Calculated properties

compound  space group  system  expt.  method  remark  result
YLuCl$_6$  -  point defect S$_{Cl}$ in a sheet, 1 of 24 replaced  -  HSE03  -  ionization potential 8.1 eV
ZrTeSe  -  two-dimensional structure  -  RPBE  -  work function 4.9 eV
(010)-oriented In$_2$AlP$_2$As surface  #44  film thickness 12.4 Å  -  DFT-PBE  -  mean distance to the nearest neighbour 2.459 Å; distance between the film's outermost nuclei 10.59 Å; shortest distance between two atoms 2.375 Å
InGa2PAs2  P3m1  (11-20) surface, 4.0 Å film  -  DFT-r2SCAN  doubtful: it includes the strain energy of another functional's geometry  surface energy 0.5 J/m2
WSiO$_4$  #119  -  -  HSE06@PBE  -  calculated widest gap near the Fermi level 2.727 eV; calculated gap between filled and empty levels 2.356 eV
phase V sodium sulfate  -  -  -  mBJ  -  electron effective mass 0.65 m_e
CuAl4  -  (001) film, about 12 Å thick ({311} on the underlying cubic axes), with Mg for the outermost Al  -  DFT-PBE  -  mean distance to the nearest neighbour 2.654 Å; height between the outermost atoms 10.87 Å; distance from a replaced site to the nearest atom of the rest of the film 2.820 Å
Ti$_3$MoAl$_8$  #44  neutral point defect V$_{Al}$ (site 1 of 8), simulation box of 24 atoms  -  DFT-r2SCAN  -  mean outward shift of the defect site's first shell of neighbours -0.045 Å; largest shift of a host atom 0.090 Å
hafnium diselenide  -  neutral point defect V$_{Se}$ in a sheet, in-plane strain ε$_{xx}$ = ε$_{yy}$ = +1%, 36 atoms per cell  -  DFT-HSE06  -  ionization potential 4.7 eV
(110)-oriented ZrMnAuIn surface  #99  film thickness 4.9 Å  -  DFT-PBE  -  mean distance to the nearest neighbour 2.735 Å; distance between the film's outermost nuclei 3.470 Å; shortest distance between two atoms 2.614 Å
SnGeSeTe  #160  point defect Br$_{Se}$, with 14.3% bromine  -  DFT-PBE  -  calculated widest gap near the Fermi level 0.459 eV; calculated gap between filled and empty levels 0.000 eV
(100)-oriented PdNi surface  #12  film thickness 4.3 Å  -  EAM (force field)  -  surface energy 1.6 J/m2
3R-MoS2  R3m  sheet, 5 layers  -  DFT-PBEsol  -  hole mass (harmonic mean over directions) 0.689 m_e
Sn2SSe  P21/m  sheet, 1 layer  -  LAK  -  calculated smallest direct gap 1.549 eV
rutile HfO2  P42/mnm  (001) surface, 8.1 Å film  -  DFT-PBE  -  surface energy 2.0 J/m2
LiNbS3  R3c  (11-20) surface, 6.3 Å film  -  HSE06@PBE  -  calculated band gap 2.2 eV
Ti$_2$CoNiSi$_2$  #11  -  -  DFT-PBE  -  volume 13 Å³/atom
orthorhombic zinc monoantimonide  #61  -  a = 6.205, b = 7.746, c = 8.103 Å (orthorhombic ZnSb, 300 K, powder XRD, on the paper's own axes), density 6.41 g/cm³ (orthorhombic, specific gravity)  DFT-PBEsol  -  lattice constant a 6.151 Å; lattice constant b 7.683 Å; lattice constant c 8.058 Å; density 6.528 g/cm³; mean distance to the nearest neighbour 2.638 Å; shortest distance between two atoms 2.638 Å
VMo$_2$NbO$_8$  #47  -  -  DFT-r2SCAN  doubtful  formation energy -2.3 eV/atom
cassiterite (tin dioxide)  -  neutral point defect V$_{O}$, Sn-rich limit, 24-atom supercell  -  PBE+D3  -  formation energy 1.5 eV
Al$_2$TaNbO$_8$  #8  -  -  DFT-PBE  -  volume 12 Å³/atom
HfSSe  #156  two-dimensional structure, 1-layer-thick film  -  DFT (LDA)  -  cleavage energy 0.2 J/m2
Ti$_2$SSe$_3$  #156  neutral point defect V$_{Se}$ (site 2 of 3), 24-atom cell, chemical potentials of the pure elements  -  DFT (LDA)  -  formation energy 2.9 eV
MgIn5  P-62m  (10-10) surface, 5.0 Å film  -  PET-OMAD-S (machine-learned potential)  -  surface energy 0.5 J/m2